Calculated properties

Formula & Space group & Case & Functional & Result & expt. \\
\hline
AuCuFe2P2 & P-4m2 & - & DFT-PBE & ρ 8.624 g/cc; average nearest-neighbor distance 2.310 Å; unit cell dimension a 3.374 Å; length of lattice vector c 7.341 Å; avg. NN distance at the P site (5 neighbors) 2.436 Å & - \\
yttrium platinum bismuth & F4̄3m, #216 & - & DFT-PBE & ρ 10.70 g/cc; average nearest-neighbor distance 2.918 Å; unit cell dimension a 6.739 Å; avg. NN distance at the Pt site (8 neighbors) 2.918 Å & a = 6.65 Å (half-Heusler, powder X-ray diffraction) \\
AgIn₂Bi₂ & I4mm, #107 & - & PBE+D3(BJ) & ρ 9.693 g/cc; average nearest-neighbor distance 3.166 Å; unit cell dimension a 3.347 Å; length of lattice vector c 23.10 Å; avg. NN distance at the Ag site (12 neighbors) 3.159 Å & - \\
yttrium orthotantalate & P4̄m2, #115 & - & DFT-PBE & ρ 7.914 g/cc; average nearest-neighbor distance 2.103 Å; unit cell dimension a 3.589 Å; length of lattice vector c 5.438 Å; avg. NN distance at the Y site (4 neighbors) 2.181 Å & YTaO4 (phase not stated): density 7.5 g/cm³ (Nb-activated phosphor) \\
cubic TiS2 & Fd-3m & +2.25% biaxial strain in the (001) plane & DFT-PBE & ρ 3.071 g/cc; average nearest-neighbor distance 2.424 Å; minimum distance from Ti to its nearest neighbors 2.424 Å; longest center-to-vertex distance in the Ti coordination polyhedron 2.450 Å; εzz (z normal to the (001) plane) -2.032 % & unstrained TiS2 (P-3m1): density 3.21 g/cm³ (polycrystal) \\
Al₆P₅As & Cm, #8 & - & DFT-PBE & ρ 2.469 g/cc; average nearest-neighbor distance 2.343 Å; unit cell dimension a 13.44 Å; b lattice parameter 3.914 Å; length of lattice vector c 11.20 Å; conventional unit-cell parameter β 116.6 degrees & - \\
Li3Te4NbO12 & P1 & - & DFT-PBE & ρ 4.625 g/cc; average nearest-neighbor distance 1.908 Å; unit cell dimension a 5.680 Å; b lattice parameter 6.580 Å; length of lattice vector c 7.988 Å; avg. NN distance at the Nb site (5 neighbors) 1.998 Å & - \\
Sr₂HfPbO₆ & I4/m, #87 & - & DFT-PBE & ρ 7.495 g/cc; average nearest-neighbor distance 2.196 Å; unit cell dimension a 5.856 Å; length of lattice vector c 8.487 Å; avg. NN distance at the Pb site (6 neighbors) 2.184 Å & - \\
ordered GaAs₀.₂₅P₀.₇₅ & P4̄3m, #215 & under uniaxial strain of -1.2% in the [110] direction & DFT-PBE & ρ 4.338 g/cc; average nearest-neighbor distance 2.392 Å; minimum distance from As to its nearest neighbors 2.443 Å; longest center-to-vertex distance in the As coordination polyhedron 2.452 Å; avg. transverse strain εT 0.256 % & - \\
TiAlN₂ & P4/mmm, #123 & - & DFT-PBEsol & ρ 4.789 g/cc; average nearest-neighbor distance 2.062 Å; unit cell dimension a 2.916 Å; length of lattice vector c 4.193 Å; avg. NN distance at the Ti site (6 neighbors) 2.074 Å & - \\
cubic CsGeBr3 & Pm-3m & - & DFT-r2SCAN & ρ 4.369 g/cc; average nearest-neighbor distance 2.995 Å; unit cell dimension a 5.531 Å; avg. NN distance at the Ge site (6 neighbors) 2.766 Å & - \\
TlBiOSe & P4/mmm, #123 & - & DFT-PBE & ρ 8.711 g/cc; average nearest-neighbor distance 2.746 Å; unit cell dimension a 4.200 Å; length of lattice vector c 5.492 Å; avg. NN distance at the O site (6 neighbors) 2.895 Å & - \\
CdAl₂SnO₆ & P6̄m2, #187 & - & DFT-r2SCAN & ρ 5.133 g/cc; average nearest-neighbor distance 1.990 Å; unit cell dimension a 3.367 Å; length of lattice vector c 12.55 Å; avg. NN distance at the Al site (6 neighbors) 2.136 Å & - \\
B1 yttrium monoarsenide & - & under uniaxial strain of -1.5% in the [001] direction & DFT-PBEsol & ρ 5.806 g/cc; average nearest-neighbor distance 2.830 Å; minimum distance from As to its nearest neighbors 2.830 Å; longest center-to-vertex distance in the As coordination polyhedron 2.877 Å; avg. transverse strain εT 0.161 % & unstrained YAs (Fm-3m): density 5.59 g/cm³ (298 K) \\
HfNiSi & F4̄3m, #216 & under uniaxial strain of +1.5% in the [001] direction & DFT-PBEsol & ρ 9.278 g/cc; average nearest-neighbor distance 2.489 Å; minimum distance from Hf to its nearest neighbors 2.489 Å; longest center-to-vertex distance in the Hf coordination polyhedron 2.489 Å; avg. transverse strain εT -0.387 % & - \\
BaTi₂HfO₆ & P4/mmm, #123 & - & DFT-PBEsol & ρ 7.250 g/cc; average nearest-neighbor distance 2.062 Å; unit cell dimension a 3.899 Å; length of lattice vector c 7.647 Å; avg. NN distance at the Ti site (6 neighbors) 1.945 Å & - \\